Compound & Space group & Case & experiment & Theory & Remark & Result \\
\hline
V5Cr2Li5O12 & P1, triclinic & - & - & r2SCAN+U & - & absolute ratio of negative- to positive-Grüneisen mode contributions to thermal expansion at 300 K, calculated with r²SCAN+U 0.00 %; r2SCAN+U full-QHA orientation-averaged linear expansion coefficient α_L(300 K) 10.6 10⁻⁶/K \\
CuCo4Nb3Ti2Ge5 & R3m, rhombohedral & temperature: 300 & - & r²SCAN & - & κ_L along c at 300 K (r2SCAN-BTE) 13.91 W/(m·K) \\
2H-NbSe2 & - & - & - & r²SCAN & - & light transmittance τ_v of a layer of thickness 10 nm under daylight illumination 48 %; plasmonic FOM (−Re ε/Im ε) at 633 nm 0.00; optical reflectivity at a wavelength of 633 nm 31 %; difference in reflectivity between polarization directions at a wavelength of 633 nm 13 points; ⟨ε_2^inter⟩ (λ = 800–2500 nm) 3.0; spectrally averaged (700–1350 nm) volume-normalised absorption of a small nanosphere in water 3.0 μm² per μm³ \\
OsWTi2 & Fm-3m, cubic & - & - & r²SCAN & - & incompressibility 230 GPa \\
HgCdSeS & R3m & - & - & HSEsol & - & high-frequency dielectric constant 7.66; lowest zone-center optical phonon frequency 32 cm⁻¹; maximum phonon frequency ω_max at Γ (with NAC) 283 cm⁻¹ \\
VCuCs2Te4 & Pca21, orthorhombic & - & - & r²SCAN & - & crystal density 4.64 g/cm^3; decomposition energy (negative if stable) 16 meV/atom; cohesive energy 3.14 eV/atom \\
CaC7 & Cmmm, orthorhombic & - & - & PBEsol & - & calculated bandgap 0.00 eV \\
Ir2SnBaO6 & C2/m, monoclinic & - & - & HSE06 & - & calculated bandgap 2.98 eV \\
TiYSbO6 & P312, trigonal & - & - & TASK & - & calculated difference between the minimum direct gap and the fundamental gap with the TASK functional 0.16 eV \\
PdTe2 & P-3m1, trigonal & - & bulk modulus = 62.9 GPa (trigonal layered CdI2-type, powder, 300 K, high-pressure XRD) & r2SCAN+rVV10 & - & incompressibility 63 GPa \\
(01-12) ZrPbO3 surface & R3m, rhombohedral & - & - & r²SCAN & may be polar & E_surf 1.15 J m⁻² \\
Ga2InN3 & Cmc21, orthorhombic & - & - & r2SCAN+rVV10 & - & incompressibility 178 GPa \\
CuBaBSe3 & P21, monoclinic & - & - & HSE06 & - & volume 26.3 Å3/atom \\
wakefieldite (VYO4) & - & temperature: 300 & thermal conductivity = 8.9 W/(m K) (in the basal plane, 295 K, quasi-one-dimensional flash method) & r²SCAN & - & max. principal κ_L (300 K, BTE, r2SCAN) 11.52 W/(m·K); average lattice thermal conductivity κ_L at 300 K without isotope scattering (Boltzmann transport equation, r2SCAN) 9.30 W/(m·K); four-phonon scattering fraction for heat-carrying modes at 300 K from the Boltzmann transport equation with r2SCAN 7.6 %; cutoff MFP giving half of the total lattice thermal conductivity at 300 K by the BTE with the r2SCAN meta-GGA 23.1 nm; BTE-calculated LTC along the a axis at 300 K using r2SCAN 8.18 W/(m·K); lattice thermal conductivity along the b axis at 300 K (BTE, r2SCAN) 8.18 W/(m·K) \\
Ag3Au3Ge10P12 & C2 & (121) surface & - & r2SCAN+rVV10 & may be polar & E_surf 1.00 J m⁻² \\
ThNiSn & P63mc & - & ThNiSn (F-43m): volume = 23.35 Å³/atom (diffraction) & r²SCAN & - & volume 23.4 Å3/atom \\
Be2ZnHgTe4 & Pc, monoclinic & - & - & r2SCAN+rVV10 & - & crystal density 6.25 g/cm^3; decomposition energy (negative if stable) 15 meV/atom; cohesive energy 2.90 eV/atom \\
1T-GeS2 & - & - & - & vdW-DF-cx & - & net magnetic moment μ 0.00 μB/atom \\
Hf5N2 & C2/c, monoclinic & - & - & r²SCAN & - & volume 16.5 Å3/atom \\
AcTe & Pm-3m & - & - & r²SCAN & - & incompressibility 53 GPa \\
TiLuLiO4 & Pnma, orthorhombic & - & - & r²SCAN & - & formation energy per atom -3.23 eV/atom \\
HfCdF6 & Fm-3m, cubic & - & - & HSE06 & - & smallest HSE06 direct gap between the first and second conduction bands near the band edge (up to 5 eV) 1.78 eV \\
W3La2O12 & P-421m, tetragonal & gap: HSE06, wavelength: 589, thickness: 500 & - & r2SCAN with independent particles and HSE06's gap & - & polarization anisotropy of the absorption onset 0.00 eV; absorption coefficient at 589 nm 0.00 per μm; theoretical maximum solar cell efficiency for a film 500 nm thick 0.0 %; independent-particle electronic dielectric constant 3.22; ν_d 38.3 \\
MgBe3 & Pm-3m & - & - & PBEsol & - & incompressibility 83 GPa \\